HgIn2SnS6 (I41/amd), (211) surface by r2SCAN -> specific surface energy 0.36 J m⁻²
tetragonal PtHg2(111) slab (P4/mmm, #123) by r2SCAN -> specific surface energy 0.71 J m⁻²
orthorhombic TlAgHg2S4 (Pmn21, #31) by r2SCAN+rVV10 -> calculated energy gap 0.00 eV
CuAlCl4 (I-4), interstitial H by the study of a defect in DD-RSH-CAM (with r2SCAN's lattice and size correction) -> E_C − E_D (DD-RSH-CAM) 4.41 eV, defect acceptor level above the VBM (DD-RSH-CAM) 4.82 eV, min(E_T − E_V, E_C − E_T) for the deepest defect level in DD-RSH-CAM 3.27 eV, DD-RSH-CAM formation energy of H_i⁺ at the VBM referenced to H2 gas -1.36 eV
tetragonal SrNbCN (P4/nmm, #129) by r2SCAN -> magnetization M 0.00 μ_B/atom
monoclinic Mo5OsSi12 (C2/m, #12) by r2SCAN -> magnetization M 0.00 μ_B/atom
tetragonal W5Mo2Ge2 (I4/mmm, #139) by r2SCAN -> average volume per atom 15.5 Å³/atom
orthorhombic Ac3Pb4 (Cmcm, #63) by r2SCAN+rVV10 -> density 10.08 g cm⁻³, ΔE vs. competing phases -17 meV atom⁻¹, cohesive energy (E_coh) 4.14 eV atom⁻¹, electronic DOS g(E_F) 0.39 per eV per atom
rhombohedral ThMo6Te8 (R-3, #148) by r2SCAN -> average volume per atom 25.2 Å³/atom
orthorhombic KNb2O5 (Cmcm, #63) by r2SCAN (remark: the magnetic order is undecided) -> magnetization M 0.11 μ_B/atom
LiC6H4O3N·H2O (P21/c) by r2SCAN+D4 -> average volume per atom 9.4 Å³/atom; vs observed: volume 9.57 Å³/atom (130 K, diffraction)
triclinic NaGdCl4 (P-1, #2) by PBEsol ΔSCF, scaled to measurement -> estimated energy of the first Ce³⁺ 4f–5d absorption band 3.68 eV